Simulation summary

## Zn3S2Se [P3m1, #156], P3m1 ordering, 17% unlike pairs
PBEsol results
V/N: 20.3 Å³ per atom

## hexagonal CuSe, (0001)-plane biaxial strain: -1.2%
PET-OMAD-S (machine-learned potential) results
V/N: 19.0 Å³ per atom
experiment: unstrained CuSe (P63/mmc): volume 19.31 Å³/atom (diffraction)

## ordered SrZr0.5Ti0.5O3 [I4/m, #87]
rigid-ion Morse (force field) results
V/N: 13.1 Å³ per atom

## Cu2AgSn [Fm-3m, #225]
PBEsol results
V/N: 15.3 Å³ per atom

## O'3-NaNiO2 [C2/m, #12]
SevenNet-l3i5 (machine-learned potential) results
V/N: 10.2 Å³ per atom
experiment: volume 9.98 Å³/atom (diffraction)

## HfV2C2Si [P3m1]
PBE results
V/N: 12.1 Å³ per atom

## ω-Hf
PBEsol results
V/N: 21.5 Å³ per atom
experiment: Hf (P63/mmc): volume 22.38 Å³/atom (diffraction)

## ε-TaN [P-62m, #189]
PBEsol results
V/N: 11.2 Å³ per atom
experiment: volume 11.34 Å³/atom (diffraction)

## Pt4GeSi3 [Cmc21], -0.5% biaxial strain in the (001) plane
PBEsol results
V/N: 15.2 Å³ per atom

## Fe2Co2PtNi3 [Pmm2]
SevenNet-0 (machine-learned potential) results
V/N: 11.7 Å³ per atom

## WReS2Te2 [P-6m2, #187]
rev-vdW-DF2 results
V/N: 21.6 Å³ per atom

## LaInSb [I41md], at 1 GPa
SevenNet-l3i5 (machine-learned potential) results
V/N: 31.0 Å³ per atom

## LaScO3 [R-3c, #167]
MACE-MPA-0 (machine-learned potential) results
V/N: 13.5 Å³ per atom
experiment: LaScO3 (Pnma): volume 13.31 Å³/atom (diffraction)

## Nb2RuCu [P4/mmm, #123]
MACE-MPA-0 (machine-learned potential) results
V/N: 15.7 Å³ per atom

## CsNb2N6 [Fd-3m], at 7.5 GPa
PBE results
V/N: 15.3 Å³ per atom

## CuAc4HgGe2 [R-3m, #166]
PET-OMat-S (machine-learned potential) results
V/N: 29.9 Å³ per atom

## wurtzite CdTe
r2SCAN results
V/N: 35.1 Å³ per atom
experiment: CdTe (F-43m): volume 34.01 Å³/atom (diffraction)

## Ca3AsF3 [Pm-3m, #221]
LDA results
V/N: 20.8 Å³ per atom

## Hf3SiO8 [Immm, #71], ordered, space group Immm
SevenNet-0 (machine-learned potential) results
V/N: 11.5 Å³ per atom

## Cu5NiSn2 [Pmm2, #25]
LDA results
V/N: 13.2 Å³ per atom

## SrCoOSe [Cmcm, #63]
SevenNet-l3i5 (machine-learned potential) results
V/N: 19.0 Å³ per atom

## wurtzite AlN, (10-10)-plane biaxial strain: -2.4%
PBE results
V/N: 10.3 Å³ per atom
experiment: unstrained AlN (P63mc): volume 10.43 Å³/atom (diffraction)

## ordered Na0.5Li0.5NbO3 [R3, #146]
PBE results
V/N: 12.4 Å³ per atom

## Ti2IrCu [P4/mmm, #123]
PBEsol results
V/N: 14.2 Å³ per atom

## ordered MgCu2S1.5Se1.5 [P3m1, #156]
PBEsol results
V/N: 20.1 Å³ per atom

## PtNi3GeSi3 [Pm, #6]
SevenNet-0 (machine-learned potential) results
V/N: 13.4 Å³ per atom

## CdZn2S2Se [I-4m2]
optB88-vdW results
V/N: 23.3 Å³ per atom

## Ta3Zr2NbN3 [Cm, #8]
PBEsol results
V/N: 13.8 Å³ per atom

## CsMn3P5O19 [Cm, #8]
PBE+U results
V/N: 14.0 Å³ per atom

## L12 Ni3Fe [Pm-3m], -1.5% biaxial strain in the (001) plane
PBE results
V/N: 10.9 Å³ per atom
experiment: unstrained Ni3Fe (Pm-3m): volume 11.14 Å³/atom (diffraction)

## rutile RuO2
MACE-MPA-0 (machine-learned potential) results
V/N: 11.0 Å³ per atom
experiment: volume 10.46 Å³/atom (diffraction)

## KMgAs [P4/nmm, #129]
PET-OMAD-S (machine-learned potential) results
V/N: 26.3 Å³ per atom